DFT results

silver gold sulfide (Ag<sub>3</sub>AuS<sub>2</sub>) (R32)
functional: PET-OMat-S (machine-learned potential)
remark: without LO-TO splitting
highest optical phonon frequency at Γ: 339 1/cm

GaCuC<sub>4</sub>N<sub>4</sub> (P-43m)
functional: r2SCAN
remark: without LO-TO splitting
highest optical phonon frequency at Γ: 2282 1/cm

CdMg<sub>2</sub>S<sub>2</sub>Se (Cmc2<sub>1</sub>)
functional: PET-OMat-S (machine-learned potential)
remark: without LO-TO splitting
highest optical phonon frequency at Γ: 330 1/cm

Lu<sub>3</sub>TeS<sub>2</sub> (P-3m1)
functional: PET-OMat-S (machine-learned potential)
remark: without LO-TO splitting
highest optical phonon frequency at Γ: 287 1/cm

Rb<sub>4</sub>I<sub>3</sub>BrF<sub>4</sub> (Amm2), under uniaxial strain of +0.5% in the [001] direction
functional: PBEsol
remark: without LO-TO splitting
highest optical phonon frequency at Γ: 271 1/cm

AgCuSe<sub>4</sub>O<sub>10</sub> (P-1)
functional: MACE-MPA-0+D3(BJ) (machine-learned potential)
remark: without LO-TO splitting
highest optical phonon frequency at Γ: 752 1/cm

MgCu2Ga (P4/mmm)
functional: LDA
remark: without LO-TO splitting
highest optical phonon frequency at Γ: 309 1/cm

cobalt aluminum silicide (Co<sub>2</sub>Al<sub>2</sub>Si) (P-3m1)
functional: PBEsol
remark: without LO-TO splitting
highest optical phonon frequency at Γ: 394 1/cm

ZnGeP<sub>2</sub> (I-42d), same cell size and shape as ZnGeAs<sub>2</sub>
functional: PBEsol
remark: without LO-TO splitting
highest optical phonon frequency at Γ: 325 1/cm
measured: unstrained ZnGeP2 (I-42d): highest zone-centre phonon 399 cm⁻¹ (optical phonon spectroscopy)

Cd<sub>5</sub>S<sub>3</sub>Te<sub>2</sub> (I-4m2), under uniaxial strain of -1.5% in the [001] direction
functional: HSE06
remark: without LO-TO splitting
highest optical phonon frequency at Γ: 263 1/cm

GeSi<sub>2</sub> (P2/m)
functional: PBEsol
remark: without LO-TO splitting
highest optical phonon frequency at Γ: 489 1/cm

Li<sub>2</sub>RbSbBr<sub>6</sub> (R-3), (0001) in-plane biaxial strain of -0.8%
functional: r2SCAN
remark: without LO-TO splitting
highest optical phonon frequency at Γ: 265 1/cm

intermetallic Re<sub>2</sub>FeSn<sub>3</sub> (Cmmm)
functional: HSE06
remark: doubtful; without LO-TO splitting
highest optical phonon frequency at Γ: 277 1/cm

GeSn<sub>2</sub>S<sub>3</sub>Se<sub>3</sub> (R3)
functional: r²SCAN+D3(BJ)
remark: without LO-TO splitting
highest optical phonon frequency at Γ: 334 1/cm

Zn<sub>3</sub>Pb<sub>2</sub>S<sub>2</sub>Se<sub>3</sub> (R3m), same cell size and shape as Hg<sub>2</sub>Zn<sub>3</sub>S<sub>2</sub>Se<sub>3</sub>
functional: r2SCAN
remark: without LO-TO splitting
highest optical phonon frequency at Γ: 343 1/cm

barium molybdenum fluoride (BaMoF<sub>6</sub>) (R-3)
functional: PBEsol
remark: without LO-TO splitting
highest optical phonon frequency at Γ: 621 1/cm

GaBrI2 (Cm), on the lattice of AlBrI2
functional: PET-OMAD-S+D3(BJ) (machine-learned potential)
remark: without LO-TO splitting
highest optical phonon frequency at Γ: 291 1/cm

sodium copper carbide (NaCuC<sub>2</sub>) (P4/mmm), (110) in-plane biaxial strain of +1%
functional: PBEsol
remark: without LO-TO splitting
highest optical phonon frequency at Γ: 1935 1/cm

Sn<sub>2</sub>CdMgP<sub>2</sub>As<sub>2</sub> (P1), under uniaxial strain of +3% in the [100] direction
functional: PBEsol
remark: without LO-TO splitting
highest optical phonon frequency at Γ: 346 1/cm

RbSnAs (P3m1)
functional: r2SCAN
remark: without LO-TO splitting
highest optical phonon frequency at Γ: 211 1/cm

Sc2CuAl3 (R-3m)
functional: MACE-MPA-0 (machine-learned potential)
remark: without LO-TO splitting
highest optical phonon frequency at Γ: 411 1/cm

Mg<sub>3</sub>BN<sub>3</sub> (P4/mmm)
functional: r2SCAN
remark: without LO-TO splitting
highest optical phonon frequency at Γ: 1778 1/cm

Zr<sub>3</sub>S<sub>3</sub>Se<sub>2</sub>Te (P3m1), ε<sub>biax</sub> = -2.4% in the (0001) plane, all other strains zero
functional: rVV10
remark: without LO-TO splitting
highest optical phonon frequency at Γ: 332 1/cm

intermetallic TaNb<sub>2</sub>Pt<sub>3</sub> (P4/mmm)
functional: PBEsol
remark: without LO-TO splitting
highest optical phonon frequency at Γ: 224 1/cm

titanium tungsten phosphide (TiWP<sub>2</sub>) (P-3m1)
functional: optB88-vdW
remark: without LO-TO splitting
highest optical phonon frequency at Γ: 408 1/cm

ZrTaSeTe3 (P3m1), +1% biaxial strain in the (0001) plane
functional: r²SCAN+D3(BJ)
remark: without LO-TO splitting
highest optical phonon frequency at Γ: 251 1/cm

intermetallic TiCo<sub>3</sub>Al<sub>2</sub> (P4/mmm)
functional: PET-OMat-S (machine-learned potential)
remark: without LO-TO splitting
highest optical phonon frequency at Γ: 363 1/cm

cubic TaKO<sub>3</sub>, under uniaxial strain of +2% in the [111] direction
functional: PET-OMAD-S (machine-learned potential)
remark: without LO-TO splitting
highest optical phonon frequency at Γ: 529 1/cm
measured: unstrained TaKO3 (Pm-3m): highest zone-centre phonon 543 cm⁻¹ (powder, 300 K, infrared reflectivity)

hafnium zirconium oxide (HfZrO<sub>4</sub>) (Pmn2<sub>1</sub>)
functional: PBEsol
remark: without LO-TO splitting
highest optical phonon frequency at Γ: 689 1/cm

TaPd (P4/nmm), +1.5% biaxial strain in the (001) plane
functional: r2SCAN
remark: without LO-TO splitting
highest optical phonon frequency at Γ: 189 1/cm

intermetallic HfTaW (Imma)
functional: PBEsol
remark: without LO-TO splitting
highest optical phonon frequency at Γ: 259 1/cm

intermetallic Ni<sub>5</sub>Al<sub>3</sub> (Cmmm), (010) in-plane biaxial strain of +3%
functional: LDA
remark: without LO-TO splitting
highest optical phonon frequency at Γ: 386 1/cm